Simulation summary

Formula, Symmetry, Case, Functional, Remark, Top optical phonon [cm-1], measured
monoclinic zirconia, P21/c, external pressure of 15 GPa, DFT-PBEsol, without LO-TO splitting, 751, "ZrO2 (monoclinic, P21/c) at ambient pressure: highest zone-centre phonon 753 cm⁻¹ (powder, Raman spectroscopy)"
SrCu2Ga, C2/m, -, HISS, without LO-TO splitting, 214, -
Na2PbI4, Cmmm, +1.2% biaxial strain parallel to (001), DFT-PBEsol, without LO-TO splitting, 155, -
FeGa2Te4, P-42m, uniaxially strained by -2.4% along [001], DFT-r2SCAN, not the ground state; without LO-TO splitting, 226, -
RbK3S2, P-4m2, -, DFT-HSE06, without LO-TO splitting, 186, -
ZrSnSe4, P2/m, -, r2SCAN+D3(BJ), without LO-TO splitting, 252, -
AlGa3P4, P3m1, strained +5.4% in shear between [0001] and [1-100], DFT-PBEsol, without LO-TO splitting, 441, -
K3LuNb2O8, P-3m1, -, DFT-PBEsol, without LO-TO splitting, 885, -